First-principles data

TaSiC<sub>2</sub> (P3m1), Al dopant on a Si site (AlSi) (site 1 of 2), 1 out of 8 by DFT (PBEsol) => electronic DOS in a window of about ±0.4 eV centered on the Fermi energy 0.223 states/eV per atom
trigonal dititanium carbide (R-3m) by PET-OMAD-S (machine-learned potential) => formation energy per atom -0.72 eV atom⁻¹
Hf<sub>5</sub>Ga<sub>3</sub> (P6<sub>3</sub>/mcm), Nb dopant on a Hf site (NbHf) (15-fold site), 10% Nb doping by DFT-LDA => electronic DOS in a window of about ±0.4 eV centered on the Fermi energy 0.703 states/eV per atom
Ti4BNS2 (P-3m1), neutral Ti vacancy (6-fold site), 32-atom cell by WC => electronic DOS in a window of about ±0.4 eV centered on the Fermi energy 0.420 states/eV per atom
Cu2O (Pn-3m), (111) surface, 9.8 Å film by SevenNet-l3i5+D3(BJ) (machine-learned potential) => specific surface energy 1.19 J/m²
(010) HfZr<sub>2</sub>N<sub>3</sub> surface (C2/m), film thickness 9.6 Å by DFT (PBEsol) => work function 3.07 eV
Mo<sub>3</sub>SeS<sub>5</sub> (Cm) by DFT-LDA => reciprocal of the direction-averaged inverse hole effective mass 0.680 mₑ
NbWMo2S8 (Pmm2) by rev-vdW-DF2 => electronic DOS in a window of about ±0.4 eV centered on the Fermi energy 0.302 states/eV per atom
lanthanum orthoantimonate (Pbcn) by MACE-MPA-0+D3(BJ) (machine-learned potential) => formation energy per atom -2.64 eV atom⁻¹
HfTa<sub>2</sub>Si<sub>6</sub> (C222), neutral Ta-on-Hf antisite defect (TaHf), 36-site supercell, all Δμ = 0 relative to the elemental phases by r2SCAN meta-GGA => ΔE<sub>f</sub> 0.16 eV
α-titanium(III) bromide, free-standing 2D crystal, 2 ML by HSE06 hybrid DFT => magnetic moment 0.25 Bohr magnetons per atom
(001) B1 cadmium monoxide surface, film thickness 4.7 Å by DFT (PBEsol) => specific surface energy 0.68 J/m² [experiment: CdO (Fm-3m): mean surface energy = 0.5 J/m² (rough surface enthalpy from heat of dissolution of powder, heat of solution calorimetry)]
YRh<sub>2</sub>Ge<sub>2</sub> (I4/mmm) by PET-OMat-S (machine-learned potential) => volume 17.8 Å3/atom [experiment: volume = 17.18 Å³/atom (diffraction)]
(010) Ga<sub>2</sub>AlAs<sub>3</sub> surface (Imm2), film thickness 18.1 Å by optB88-vdW => ionization potential 5.28 eV
(110) RuCoNiAl surface (F-43m), film thickness 8.1 Å by DFT (PBEsol) => average nearest-neighbor distance ⟨d<sub>NN</sub>⟩ 2.448 Å, film thickness (nucleus to nucleus) 6.739 Å, smallest interatomic separation 2.409 Å
Sn3Si (P3m1), (11-20) surface, 8.8 Å film, hydrogen-capped by DFT (PBE) => surface energy referenced to the bulk and molecular H<sub>2</sub> 0.329 J/m²
InGaS<sub>2</sub> (R3m), free-standing 2D crystal, 3 ML by PBE+D3(BJ) => cleavage energy E<sub>cl</sub> 0.31 J/m²
SiGe<sub>2</sub>N<sub>4</sub> (P2<sub>1</sub>/m), neutral Ge-site vacancy (VGe) (site 1 of 2), 28 atoms/cell by DFT (PBE) => calculated max. energy gap near E<sub>F</sub> 2.106 eV, calculated HOMO-LUMO gap 0.000 eV
zirconium oxide, film, in (001) orientation,, thickness ≈ 14 Å, Se substituted for the outermost O by DFT (PBE) => ionization potential 6.22 eV
(010) MnNiP surface (Pnma), film thickness 5.2 Å by DFT (PBE) => electronic DOS in a window of about ±0.2 eV centered on the Fermi energy 0.689 states/eV per atom, spin polarization ratio near the Fermi energy -11.82 %, maximum local spin moment 3.322 Bohr magnetons
Sn<sub>2</sub>GeSi<sub>5</sub> (R3m), P dopant on a Si site (PSi) (site 5 of 5), 1 out of 20 by DFT-LDA => ΔE<sub>sub</sub> 0.30 eV
WN (P63mc), (10-10) surface, 5.0 Å film by DFT-LDA => work function 5.22 eV [experiment: WN (phase not stated): work function = 5 eV (capacitor top electrode material)]
(001) NiCu surface (C2/m), film thickness 12.6 Å by EAM (force field) => specific surface energy 2.70 J/m²
yttrium(III) oxide (R-3c) by SevenNet-0 (machine-learned potential) => bulk elastic modulus 138 GPa [experiment: Y2O3 (cubic, Ia-3): bulk modulus = 150 GPa]
(100) GeSi<sub>2</sub>C<sub>2</sub>Sn surface (Imm2), film thickness 9.3 Å by DFT (PBEsol) => average nearest-neighbor distance ⟨d<sub>NN</sub>⟩ 2.012 Å, film thickness (nucleus to nucleus) 8.125 Å, smallest interatomic separation 1.768 Å
Pb<sub>3</sub>CdS<sub>4</sub> (R-3m) by DFT (PBE) => length of lattice vector a 4.159 Å, c 40.69 Å
SnBiSbTe<sub>4</sub> (R3m), neutral Te self-interstitial (Te<sub>i</sub>), 28 atoms/cell by HSE06 hybrid DFT => calculated max. energy gap near E<sub>F</sub> 0.262 eV, calculated HOMO-LUMO gap 0.262 eV
Sb<sub>4</sub>AsPS<sub>4</sub> (Cm), Cl dopant on a S site (ClS) (site 4 of 4), 1 out of 12 by DFT (PBEsol) => length of lattice vector a 10.63 Å, cell parameter along the b axis 3.915 Å, c 11.97 Å, ⟨d⟩ from the doped site to its 3 NNs 2.877 Å, relative change in volume per atom 0.001 %
PbTiCl6 (R3), sheet, 2 layers by DFT (PBEsol) (remark: doubtful: the cells may differ in a second way, such as a distortion that only some of them made, so their differences needn't come from the stated change) => conduction band minimum below the vacuum level 5.71 eV
Co2NiSi6 (I4/mmm), neutral Si-on-Co antisite, 45-atom cell, from the pure elements by DFT (PBE) => ΔE<sub>f</sub> 2.91 eV
(111) elemental ruthenium surface (Fm-3m), film thickness 4.3 Å by DFT (PBEsol) => work function 5.17 eV [experiment: Ru (hcp, P63/mmc): work function = 4.71 eV (298 K)]
TaTe4 (P4/mcc), (110) surface, 18.4 Å film by DFT-LDA (remark: doubtful: it includes the strain energy of another functional's geometry) => specific surface energy 0.43 J/m²